Computed values

AlGaB2N3Sb in R3m, 2 + 2 superlattice
functional: rev-vdW-DF2
remark: doubtful: differences from other cells or methods may come from unequal k-meshes, smearings or other settings
density of states within about 0.4 eV of the Fermi energy: 0.114 states/eV per atom

tetragonal AlSe in I4/mmm, no. 139
functional: rSCAN
remark: doubtful: it includes the strain energy of another functional's geometry
formation energy per atom: -0.6 eV atom⁻¹

orthorhombic Co3Cu in Imm2, no. 44
functional: EAM (force field)
G_Hill: 64.87 GPa
polycrystalline Young's modulus (Hill): 172.9 GPa
maximum zone-centre phonon frequency ω_max of the modelled cell: 309.8 cm-1
Poisson's ratio (Hill): 0.333
longitudinal wave speed cL in a polycrystal: 5.410 km s⁻¹
aggregate shear-wave velocity VS: 2.709 km s⁻¹

A-type Lu2O3 in P-3m1, no. 164
functional: HSE06
volume per atom: 13 A^3/atom
experimental value: Lu2O3 (I213): volume 13.94 Å³/atom (diffraction)